Calculated properties

According to HSE06@PBE, the (11-20) layered alpha-LiAlO2 surface (8.4 Å thick) has an E_vac − E_CBM of 1.96 eV. At the PBEsol+D3(BJ) level, a sheet of 2H-SnS2 (space group #164) (1L nanosheet) shows an E_vac − E_CBM of 5.24 eV. When SnS2 (P-3m1) is measured, the electron affinity is 4.2 eV. According to optB88-vdW, a sheet of MoSeTe (space group P63mc) (2 layers) (remark: doubtful) has an E_vac − E_CBM of 3.68 eV. At the DFT (LDA) level, the (100) alpha-CsHF2 surface (space group #140) (12.2 Å thick) shows an E_vac − E_CBM of 1.20 eV. According to HSE06@PBE, the (11-20) ordered Ga0.5Al0.5N surface (space group #156) (6.3 Å thick) has an E_vac − E_CBM of 3.20 eV. According to HSE06@PBE, the (0001) β-Si3N4 surface (4.4 Å thick) has an E_vac − E_CBM of 4.06 eV. Experiment gives Si3N4 (amorphous) an electron affinity of 2 eV. According to HSE06@PBE, a sheet of Bi3SbTe6 (space group Cm) (1 layer) has an E_vac − E_CBM of 4.09 eV. According to DFT-PBE, the (100) surface of SnSi (space group Pmma) (6.4 Å film, hydrogen-capped) has an E_vac − E_CBM of 3.85 eV. According to HSE03, a sheet of Sb2S3 (space group #12) (2 ML) has an E_vac − E_CBM of 4.71 eV. At the AM05 level, the (11-20) GaAl2P3 surface (space group #156) (5.8 Å thick) shows an E_vac − E_CBM of 4.94 eV. According to DFT-PBE, the (100) SnSi2C3 surface (space group #44) (8.1 Å thick) has an E_vac − E_CBM of 4.85 eV. According to HSE06@PBE, the (100) In2AlP3 surface (space group #119) (6.1 Å thick) has an E_vac − E_CBM of 4.61 eV. At the DFT (LDA) level, the (11-20) BeGePAs surface (space group #160) (3.8 Å thick) shows an E_vac − E_CBM of 4.64 eV. According to LAK, a sheet of ordered MoSe1.25S0.25Te0.5 (remark: doubtful) has an E_vac − E_CBM of 3.79 eV. According to PBE0, the (11-20) surface of In5P3Sb2 (space group R3m) (8.7 Å film) has an E_vac − E_CBM of 3.38 eV. According to RPBE+D3, a sheet of BiTeCl (space group #186) (1L nanosheet) (remark: doubtful) has an E_vac − E_CBM of 4.88 eV. At the r2SCAN+D3(BJ) level, a sheet of rhombohedral Sb2Se3 (space group #166) (1L nanosheet) shows an E_vac − E_CBM of 4.79 eV. In the lab, Sb2Se3 (Pnma) shows an electron affinity of 4.15 eV. According to DFT-r2SCAN, the (001) alpha-cristobalite GeO2 surface (9.0 Å thick) has an E_vac − E_CBM of 5.62 eV. According to r2SCAN+SOC, the (110) surface of TlBi (space group F-43m) (4.8 Å film) has an E_vac − E_CBM of 3.97 eV. At the rSCAN level, a sheet of 3R-MoS2 (space group R3m) (2 layers) (remark: doubtful) shows an E_vac − E_CBM of 4.53 eV. As measured, MoS2 (P63/mmc) has an electron affinity of 4 eV. According to rVV10, a sheet of 3R-MoSSe (1L nanosheet) (remark: doubtful) has an E_vac − E_CBM of 3.77 eV. At the HSE06@PBE level, a sheet of monoclinic InSe (space group C2/m) (1 layer) shows an E_vac − E_CBM of 3.44 eV. When InSe (layered, R3m) is measured, the electron affinity is 4.45 eV (few layers). At the DFT (LDA) level, a sheet of HfSeS (space group P3m1) (1 layer) (remark: doubtful) shows an E_vac − E_CBM of 5.45 eV. According to HSE06@PBE, the (100) CaLaAlO4 surface (space group #107) (7.4 Å thick) has an E_vac − E_CBM of 1.38 eV. At the DFT-r2SCAN level, the (110) tetragonal SrC2 surface (11.6 Å thick) shows an E_vac − E_CBM of 2.79 eV. According to DFT-HSE06, the (010) surface of Ge2N2O (space group Cmc21) (11.7 Å film) has an E_vac − E_CBM of 4.43 eV. At the DFT (LDA) level, the (11-20) In2AlAs3 surface (space group #156) (6.4 Å thick) shows an E_vac − E_CBM of 4.83 eV. According to HSEsol, the (11-20) ordered In0.5Ga0.5P0.5As0.5 surface (space group #156) (6.1 Å thick) has an E_vac − E_CBM of 4.36 eV. According to DFT-r2SCAN, the (010) CdSb surface (space group #61) (8.3 Å thick) has an E_vac − E_CBM of 3.72 eV. At the PBE+D3(BJ) level, a sheet of ordered Bi2Te1.5Se1.5 shows an E_vac − E_CBM of 4.77 eV. At the DFT-PBEsol level, the (010) TiSiN2O surface (space group #9) (8.7 Å thick) shows an E_vac − E_CBM of 3.37 eV. According to vdW-DF-cx, a sheet of 1T-HfS2 (4 ML) has an E_vac − E_CBM of 5.35 eV.